{"formula": "K3RbBeAs2", "sg": "R3m", "xc": "GGA-PBEsol", "enthalpy of formation [eV atom⁻¹]": -0.38}
{"formula": "AlPS2Se2", "sg": "P1", "xc": "HSE06", "enthalpy of formation [eV atom⁻¹]": -0.56}
{"formula": "Ta3Nb2Rh", "sg": "P4/mmm", "xc": "GGA-PBEsol", "K_0 [GPa]": 216}
{"formula": "tetragonal ZnAu2Cu", "sg": "P4mm, No. 99", "xc": "GGA-PBEsol", "remark": "without LO-TO splitting", "highest-frequency Γ mode without LO–TO splitting [cm-1]": 188}
{"formula": "tetragonal InAgAu2", "sg": "P4/mmm, No. 123", "xc": "SCAN+rVV10", "calculated energy band gap [eV]": 0.00}
{"formula": "Pd2InMg", "sg": "Fm-3m", "xc": "r²SCAN", "resistivity ρ at 300 K [μΩ-cm]": 6.1}
{"formula": "orthorhombic Al3P2As", "sg": "Imm2, No. 44", "xc": "HSE12s", "calculated lowest direct band-gap energy E_dir [eV]": 2.251}
{"formula": "MgBe3O4", "sg": "Cm", "xc": "PET-OMAD-S (machine-learned potential)", "average volume per atom [Å3/atom]": 8.1}
{"formula": "trigonal Hf5S3Se5Te2", "sg": "P3m1, No. 156", "case": "+1.5% biaxial strain in the (0001) plane", "xc": "SOGGA", "DOS near E_F (about ±0.4 eV) [states/eV per atom]": 0.230}
{"formula": "orthorhombic PdSi", "xc": "r²SCAN", "a [Å]": 5.569, "cell length b [Å]": 3.454, "c-axis lattice parameter [Å]": 6.139, "ρ [g cm⁻³]": 7.565, "average nearest-neighbour interatomic distance [Å]": 2.437, "distance from palladium to the closest atom in its first coordination shell [Å]": 2.437, "experiment": "a = 5.65, b = 3.4, c = 6.15 Å (powder, X-ray diffraction, on the paper's own axes), density = 7.693 g/cm³ (MnP type, X-ray density)"}
{"formula": "trigonal NbNiTe", "sg": "P3m1, No. 156", "case": "on the lattice of NiSbTe", "xc": "rVV10", "magnetic moment [μB per atom]": 0.31}
{"formula": "tetragonal WMoV2O10", "sg": "P-4, No. 81", "xc": "rVV10", "remark": "not the ground state", "magnetic moment [μB per atom]": 0.14}
{"formula": "Ta3AlC2", "sg": "P63/mmc", "case": "+1% uniaxial strain along [0001]", "xc": "optB88-vdW", "calculated energy band gap [eV]": 0.00}
{"formula": "tetragonal LuLiS2", "sg": "I4_1/amd, No. 141", "xc": "r²SCAN", "mean electronic dielectric constant ε_∞": 5.604, "long-wavelength refractive index n_∞ averaged over polarisation directions": 2.367, "birefringence Δn (n_e − n_o)": -0.052}
{"formula": "Mg2Pb4Se5Te", "sg": "P3m1", "xc": "HISS", "electron band mass [m_e]": 0.46}
{"formula": "Cd3Al3Sb2AsSe3", "sg": "Cm", "xc": "GGA-PBEsol", "remark": "doubtful", "static k value": 12.2}
{"formula": "zinc-blende InP", "sg": "F-43m", "case": "+0.8% uniaxial strain along [110]", "xc": "OFR2", "strain-induced change in total energy [meV/atom]": 0.394, "stress along the uniaxial loading direction (positive for tension) [GPa]": 0.696}
{"formula": "trigonal Ru5WN3", "sg": "P3m1, No. 156", "xc": "HSE06", "average volume per atom [Å3/atom]": 11.0}
{"formula": "trigonal ordered In0.25Al0.75Bi", "sg": "P3m1, No. 156", "case": "on the lattice of InAl3Sb4", "xc": "HISS", "calculated energy band gap [eV]": 0.63}
{"formula": "rhombohedral PdY2Te", "sg": "R-3m, No. 166", "xc": "GGA-PBEsol", "direction-averaged ρλ [10⁻¹⁶ Ω m²]": 21.95, "basal-plane ρλ [10⁻¹⁶ Ω m²]": 22.67, "c-axis resistivity–mean free path product [10⁻¹⁶ Ω m²]": 20.65, "ν_VRH": 0.322, "polycrystalline longitudinal sound velocity [km/s]": 4.021, "transverse sound velocity v_t of the polycrystalline aggregate [km/s]": 2.059}
{"formula": "orthorhombic Mg2GeO4", "sg": "Imma, No. 74", "case": "on the lattice of Mg2SiO4", "xc": "rigid-ion Morse (force field)", "lowest Γ-point phonon frequency excluding acoustic modes (imaginary reported as negative) [cm-1]": 163.6}
{"formula": "orthorhombic ordered Hg0.75Zn0.25S", "sg": "Amm2, No. 38", "case": "at 2 GPa", "xc": "Stillinger-Weber (force field)", "remark": "without LO-TO splitting", "highest-frequency Γ mode without LO–TO splitting [cm-1]": 431}
{"formula": "monoclinic Sn4S3O3", "sg": "Cm, No. 8", "xc": "r2SCAN+rVV10", "average volume per atom [Å3/atom]": 20.9}
{"formula": "CdHg5S2Se4", "sg": "P1", "case": "+0.5% biaxial strain in the (001) plane", "xc": "PET-MAD-S 1.6 (machine-learned potential)", "remark": "without LO-TO splitting", "highest-frequency Γ mode without LO–TO splitting [cm-1]": 254}